First-principles data

r2SCAN predicts that ordered LaRhSi0.5Ge0.5N [Imma, No. 74] (at 7.5 GPa) has a calculated VBM–CBM gap of 0.00 eV.
PBEsol gives CrHf2NbN4 [C2/m] a mean distance d_avg of the 6 nearest atoms from the Hf site of 2.210 Å.
r2SCAN predicts that BaLi4P2 [R-3m, No. 166] has a formation enthalpy of -0.96 eV atom⁻¹.
r2SCAN predicts that Ir3Ge [Pm-3m, No. 221] has a mean density of states in a window of roughly ±0.2 eV centred on E_F of 1.076 states/eV per atom, a ⟨v_F⟩ of 2.627 10⁵ m/s, a Hill shear modulus of 122.5 GPa, a polycrystalline Young's modulus (Hill) of 323.4 GPa, an elastic stiffness constant C11 of 411.7 GPa and an elastic stiffness constant C12 of 243.5 GPa.
r2SCAN predicts that In2O3 [C2/m, No. 12] (+3% biaxial strain in the (001) plane, other dimensions held) has a strain energy of 18.23 meV per atom and an average of the two in-plane principal stresses (tension taken as positive) of 6.233 GPa.
HSE06+BSE predicts that dolomite-type MgCdC2O6 [R-3] (-1.5% uniaxial strain along [11-20]) has an E_B of the lowest-lying direct exciton of 1.968 eV, a first bright exciton energy E_X of 5.609 eV and an index of refraction at 589 nm (excitons included) of 1.811.
HSE06+D3(BJ) predicts that LuInCl6 [C2/c] has a calculated VBM–CBM gap of 5.02 eV.
PBEsol gives CaFeNiSi2 [F222, No. 22] a mean density of states in a window of roughly ±0.4 eV centred on E_F of 0.578 states/eV per atom and a total energy with respect to the I-4m2-ordered phase of -3.739 meV per atom.
r2SCAN predicts that Cu2TiSeTe2 [Cmc21] (-0.5% uniaxial strain along [010]) has an average volume per atom of 21.5 A^3/atom.
PBEsol gives Sc2ZnSb4 [P-4m2, No. 115] (-1.6% biaxial strain in the (001) plane) an average volume per atom of 23.1 A^3/atom.
TASK gives TiSiO4 [F-43m, No. 216] (remark: doubtful) a hole eff. mass (directional harmonic avg.) of 1.697 m_e.
HSE06 predicts that La3IrNi2Pb3 [P-62m, No. 189] has a calculated VBM–CBM gap of 0.00 eV.
PBEsol predicts that Be4FeSi [F-43m] has a formation enthalpy of -0.28 eV atom⁻¹.
TASK gives PbTe [P6_3/mmc, No. 194] (-1% uniaxial strain along [0001]) a calculated minimum direct energy gap of 0.990 eV. Experimentally, unstrained PbTe (rocksalt, Fm-3m) has a smallest direct gap of 0.32 eV (300 K).
HSE06 predicts that KBaP [F-43m, No. 216] (+2.4% biaxial strain in the (110) plane, other dimensions held) has an effective mass of electrons of 0.26 m_e.
rigid-ion Morse (force field) gives layered LiCrO2 [R-3m] (+1.6% uniaxial strain along [0001]) (remark: not the ground state; without LO-TO splitting) a top zone-centre optical mode of 771 1/cm. Experiment gives unstrained LiCrO2 (R-3m) a highest zone-centre phonon of 589 cm⁻¹ (powder, Raman scattering at ambient conditions).